Calculated properties

AgBiSeBr2 (C2/m)
functional: HSE06+D3
calculated least direct gap: 2.23 eV
calculated band gap with spin-orbit coupling: 1.53 eV
density: 6.89 g/cm³
energy above competing phases: 18 meV/atom

KNbO2 (P63/mmc)
functional: HSE06
calculated least direct gap: 2.28 eV

Ac2ThO4Br2 (P-3m1, no. 164)
functional: HSE06
calculated least direct gap: 5.50 eV

Na2ZnSiO4 (Pc)
functional: PBE
calculated least direct gap: 3.35 eV

Rb2HfI6 (P-3m1, no. 164)
functional: HSE06
calculated least direct gap: 2.94 eV

HgAu2Se2 (C2/c, no. 15)
functional: r²SCAN+rVV10
calculated least direct gap: 1.58 eV

hexagonal ZIS (P63mc, no. 186)
functional: HSE06
calculated least direct gap: 1.08 eV
experiment: band gap = 2.4 eV (hexagonal, powder, UV-vis diffuse reflectance)

ErSI (Pmmn, no. 59)
functional: HSE06
remark: 4f levels left out
calculated least direct gap: 3.39 eV